crystal & symmetry & expt. & functional & bulk modulus [GPa] \\
\hline
Y2Ru2Zn & Immm & - & MACE-MPA-0 (machine-learned potential) & 99 \\
scheelite-type scandium orthovanadate & I4$_{1}$/a & ScVO4 (zircon, I41/amd): bulk modulus 178 GPa (300 K, high-pressure powder XRD) & DFT (r2SCAN) & 175 \\
MgYAu2 & Fm-3m & - & DFT (LDA) & 105 \\
ordered Hf$_{0.5}$Zr$_{0.5}$O$_{2}$ & I4$_{1}$/a & - & PET-OMAD-S (machine-learned potential) & 182 \\
Nb2V3Al & R-3m & - & PET-OMat-S (machine-learned potential) & 168 \\
LiAg$_{2}$Ge & Fm$\bar{3}$m & - & DFT (LDA) & 92 \\
Sc$_{7}$Ti & P$\bar{6}$m2 & - & PET-OMAD-S (machine-learned potential) & 52 \\
TaNi$_{2}$Ga & P4/mmm & - & DFT (PBEsol) & 205 \\
FeCoSi$_{2}$ & P4/mmm & - & DFT (PBEsol) & 242 \\
BaTiNiAs$_{2}$ & I$\bar{4}$m2 & - & DFT (PBEsol) & 70 \\
ordered KCaP$_{0.5}$As$_{0.5}$ & P4mm & - & DFT (PBEsol) & 25 \\
ordered HgSe$_{0.125}$Te$_{0.875}$ & P$\bar{4}$2m & - & Stillinger-Weber (force field) & 43 \\